NiOsSb4 (P2/m, no. 10) / r2SCAN+rVV10 (remark: the magnetic order is undecided) / net moment: 0.00 μB per atom
AgZnGaS3 (Cm, no. 8) / HSE06 / energy of the cheapest swap of two unlike atoms: 0.20 eV
La4Mg3Sn (R-3m, no. 166), (11-20) slab / r2SCAN+rVV10 / surface energy: 0.91 J/m²
BaAu4Zn6 (P-6m2, no. 187) / RPBE (remark: −2.33 eV on another face) / adsorption energy of Cl by RPBE: -1.49 eV
ZnZrN2 (Pna21, no. 33), (110) slab / r²SCAN / ionization potential: 4.65 eV
CaHf3N4 (R-3m, no. 166) / r²SCAN / energy of formation: -1.86 eV per atom
Ca2LaHg3 (Cmmm, no. 65) / r²SCAN / density: 8.21 g/cm³ / energy above competing phases: 23 meV/atom / cohesive energy: 2.19 eV/atom / states at Fermi level: 0.60 per eV per atom
Sc3Al5O12 (Ia-3d) / r²SCAN / volume: 9.9 Å³ per atom
TbCu3Te3 (Pnnm, no. 58), (001) slab / r²SCAN / surface energy: 0.41 J/m²
KCuO (I4/mmm, no. 139) / r²SCAN / density: 3.36 g/cm³ / energy above competing phases: -60 meV/atom / cohesive energy: 3.62 eV/atom [measured: KCuO (KAgO type, I-4m2): density 3.27 g/cm³ (directly measured density)]
Zr3As (P42/n, no. 86), (110) slab, slab: large / r²SCAN / adsorption energy of H by r2SCAN: -1.01 eV
SrHf3N4 (P63/mmc, no. 194) / r²SCAN / shear modulus: 147 GPa / Young's modulus: 358 GPa
Lu2Ni2GaGe3 (Immm, no. 71) / r²SCAN / theoretical band gap: 0.00 eV
Zr2PSe2 (R-3m), (0001) surface / the study of adsorption in HSE06+D4 (starting from r2SCAN's structures) / adsorption energy of H by HSE06+D4: 0.85 eV
SrNi3Sb2 (C2/m, no. 12) / r²SCAN / energy of formation: -0.42 eV per atom
Nb5Si4 (P41212) / r²SCAN / elongation of the equilibrium shape: 1.12 / flatness of the equilibrium shape: 1 / share of the equilibrium shape on its main form of face: 33 % / mean surface energy of the equilibrium shape: 1.927 J/m² / formation energy of a 5 nm particle: -0.406 eV per atom / sphericity of the equilibrium shape: 0.95
MgZn3S4 (I-42m) / r²SCAN / shear modulus: 31 GPa / Young's modulus: 80 GPa
Sr2CoTeO6 (P21/c, no. 14) / r²SCAN / density: 6.06 g/cm³ / energy above competing phases: 11 meV/atom / cohesive energy: 4.90 eV/atom
CdBeS2 (Pna21, no. 33), gap: HSE06, wavelength: 589, thickness: 500 / r2SCAN with independent particles and HSE06's gap / spread of the onset of absorption between polarisations: 0.10 eV / absorption coefficient at 589 nm: 0.00 per μm / limiting solar efficiency of a film 500 nm thick: 0.7 % / electronic permittivity by independent particles: 5.24 / Abbe number: 19.9
Ti3Ru4Si (R-3m, no. 166) / r²SCAN / theoretical band gap: 0.00 eV
CrOF (Pmmn, no. 59) / r2SCAN+U+rVV10 / net moment: 0.00 μB per atom
double perovskite La2ZnTiO6 / HSE06 / theoretical least direct gap: 4.69 eV / theoretical band gap with spin-orbit coupling: 4.68 eV [measured: band gap 3.9 eV (powder, diffuse reflectance)]
Y2NpRu3 (P63/mmc, no. 194) / r²SCAN / net moment: 0.00 μB per atom
MnCoB3 (Cmcm, no. 63), (131) slab / RPBE / adsorption energy of H by RPBE: -0.29 eV / adsorption energy of Cl by RPBE: -0.53 eV / adsorption energy of H less that of Cl by RPBE: 0.24 eV